Computed values

formula, symmetry, case, functional, remark, ionization potential [eV], observed
V2MgO6(110) surface, C2/m, slab thickness = 13.0 Å, LDA+U, -, 7.53, -
NiTeSe(11-20) surface, P3m1, slab thickness = 3.7 Å, r2SCAN, -, 4.44, -
beta-GaSe, P63/mmc, "atomically thin sheet, 4-layer stack", optB86b-vdW, -, 5.38, GaSe (P-6m2): ionisation energy 5.4 eV (ultraviolet photoemission in ultrahigh vacuum)
hexagonal CdTe(10-10) surface, -, slab thickness = 15.9 Å, PW91, -, 5.32, CdTe (F-43m): ionisation energy 5.9 eV (sum of gap and electron affinity)
CdHgSTe, P3m1, "(11-20) surface, 4.4 Å film", HSE06, -, 6.09, -
wurtzite ZnSe(10-10) surface, -, slab thickness = 7.0 Å, HSE06+D3(BJ), -, 6.34, ZnSe (F-43m): ionisation energy 6.82 eV (vacuum-cleaved surface)
Zn2Cd2S3Te(11-20) surface, P3m1, slab thickness = 6.1 Å, r2SCAN, -, 5.78, -
Zn4SSe2Te(11-20) surface, P3m1, slab thickness = 10.0 Å, WC, -, 5.34, -
Ga6Se3TeS2, -, atomically thin sheet, PBE+D4, -, 5.84, -
ordered In0.75Ga0.25N(010) surface, Cm, slab thickness = 5.2 Å, PBEsol+D3(BJ), -, 5.15, -
SnO, -, atomically thin sheet, PBE+D3, -, 5.47, -
KF(001) surface, Fm-3m, slab thickness = 13.5 Å, PBE+D3, -, 5.89, KF (Fm-3m): ionisation energy 10.44 eV (photoelectric threshold)
Na2Te, -, "(110)-oriented slab, around 8 angstroms thick, outermost sodium swapped out for potassium", PBE+D3(BJ), -, 3.55, -
Al2Si2O7, C2/c, "(001) surface, 13.2 Å film", PBEsol, -, 6.89, -
PtK2C2, -, "(11-20)-oriented slab, with a thickness of about 10 Å, orientation given in the ordered crystal's own axes", PBEsol, -, 2.34, -
CdO(110) surface, F-43m, slab thickness = 7.2 Å, PBE, -, 5.66, -
rhombohedral Bi2Te3, -, "atomically thin sheet, 2-layer stack", r2SCAN+rVV10, -, 5.29, Bi2Te3 (R-3m): ionisation energy 5.3 eV (photoemission threshold)
scheelite-type WPbO4(001) surface, I41/a, slab thickness = 11.9 Å, MS2, -, 7.16, -
ordered Sn0.5Si0.5O2(010) surface, Cmmm, slab thickness = 9.8 Å, PBEsol+D3, -, 7.06, -
rhombohedral WS2, -, "atomically thin sheet, 1 layer thick", optB88-vdW, -, 6.04, "WS2 (R3m): ionisation energy 5.74 eV (film, 1 layer)"
MgCdS2, P3m1, "(11-20) surface, 8.2 Å film", LAK, -, 6.74, -
Cd2SeTe, R3m, "(11-20) surface, 6.7 Å film", PBEsol, -, 5.41, -
α-quartz SiO2(0001) surface, P3121, slab thickness = 10.9 Å, LDA, -, 8.65, SiO2 (amorphous): ionisation energy 9.4 eV
Janus SnSSe, -, "atomically thin sheet, 2-layer stack", PBE+D3, doubtful, 6.30, -
beta-Si3N4(0001) surface, -, slab thickness = 5.9 Å, PBE, -, 6.15, -
ZnCdMg2O4(110) surface, P4mm, slab thickness = 6.6 Å, PBEsol, -, 4.89, -
Ga2O3, -, "(0001)-oriented slab, thickness: approx. 9 Å", PBEsol, -, 6.95, -
InAlO3, R3c, "(11-20) surface, 10.3 Å film", HSE06@PBE, -, 7.85, -
CuBiSeO(100) surface, P4/nmm, slab thickness = 7.9 Å, HSEsol, -, 4.93, -
ordered SnS0.5Se0.5, Amm2, "atomically thin sheet, 1 layer thick", LDA, doubtful, 4.49, -
Si9C(11-20) surface, R3m, slab thickness = 3.7 Å, r2SCAN, -, 5.34, -
Ba2YTaO6, Fm-3m, "(110) surface, 8.9 Å film", PBE0@PBE, -, 6.86, -